Computed values

ordered CrS0.5Se0.5 (#156) was studied in PBEsol, where its volume per atom equals 21.5 Å³/atom.
BaK2Si4 (#46) was studied in PBE, where its volume per atom equals 30.9 Å³/atom.
TaW2Mo3N6 (P3m1) was studied in PET-OMAD-S (machine-learned potential), where its wavenumber of the lowest-lying optical phonon at the Brillouin zone centre (negative if imaginary) equals 35.72 cm-1.
W3NbS8 (#25) (biaxially strained by +1% in the (010) plane) was studied in PBE+D3(BJ), where its lattice constant a equals 3.221 angstrom, its b-axis length equals 11.95 angstrom, its c equals 5.588 angstrom, its mass per unit volume equals 6.957 g/cm³, its avg. NN distance rNN equals 2.419 angstrom and its distance from sulfur to the closest atom in its first coordination shell equals 2.408 angstrom.
Within PBEsol, BaZnF2Cl2 (R-3m) is found to have a formation energy per atom of -2.06 eV/atom.
Within LDA, Ni3Pd (#47) is found to have a net magnetization of 0.54 Bohr magnetons per atom. When Ni0.75Pd0.25 (alloy, Fm-3m) is measured, the saturation moment per atom is 0.59 μB.
Within PBE, Al3Ga3NP5 (#8) (uniaxial [010] strain of +3%) is found to have a strain energy of 6.534 meV/atom and an axial stress under uniaxial loading (tensile positive) of 3.636 GPa.
Within vdW-DF-C09, AlCuGeSe4 (#82) (biaxially strained by +1% in the (100) plane) is found to have a harmonic mean of the directional hole effective masses of 0.285 mₑ.
Al2SeS (P-6m2) (-2.25% biaxial strain in the (0001) plane, other dimensions held) was studied in HSE06, where its calculated band gap equals 1.89 eV.
A two-dimensional structure of WSeTe (both in-plane lattice constants changed by +0.8%) was studied in PBE, where its strain energy equals 1.547 meV/atom and its average in-plane stress (tensile positive) equals 0.940 N/m.
GaIn2N3 (#9) was studied in RPBE, where its relative energy vs. Imm2 ordering equals -4.720 meV/atom.
Within EAM (force field), Co9WTa2 (#160) (remark: without LO-TO splitting) is found to have a highest Γ-point phonon frequency of 295 cm-1.